Computed values

Within EV93, Ac4SeS3Cl4 (P-43m) (remark: doubtful) is found to have a hole mass (harmonic mean over directions) of 1.582 m_e.
Within WC, MgWRh2 (P4/mmm) (+4.5% biaxial strain in the (100) plane) (remark: doubtful) is found to have a mean Fermi velocity of 4.587 10⁵ m/s and an energy relative to the unstrained cell of 55.33 meV/atom.
BeCd3TeS3 (R3m) (on the lattice of BeHg3TeS3) was studied in PBEsol, where its calculated smallest direct gap equals 1.071 eV.
Within HSE06, AuGaSe2 (I-42d) is found to have a calculated band gap of 0.3 eV.
Within PBEsol, LuInNb2O8 (Cm) is found to have a mean electron effective mass of 1.43 electron masses.
Within HSE12s, Li2MgCd (Fm-3m) is found to have a volume of 19 Å³ per atom.
Be2Cd2SeTe3 (Amm2) was studied in MACE-MPA-0+D3(BJ) (machine-learned potential), where its volume equals 26 Å³ per atom.
Within MACE-MPA-0 (machine-learned potential), MgBeZn2Te4 (R3m) (-1.6% biaxial strain in the (10-10) plane) is found to have an energy relative to the unstrained cell of 4.015 meV/atom and a mean in-plane stress, positive in tension of -1.391 GPa.
Ca2BiCl (R-3m) was studied in HISS+SOC, where its calculated smallest direct gap equals 0.605 eV.
Within PBEsol, MgP2 (Pna21) is found to have a long-wavelength refractive index (mean over directions) of 2.801.
Within HSE06, SrCa3Au4P4 (C2/m) is found to have a calculated band gap of 0.0 eV.
K2SnCl6 (potassium hexachlorostannate) (P-3m1) was studied in r2SCAN+rVV10, where its volume equals 27 Å³ per atom. In the lab, K2SnCl6 (P4/mnc) shows a volume of 27.61 Å³/atom (diffraction).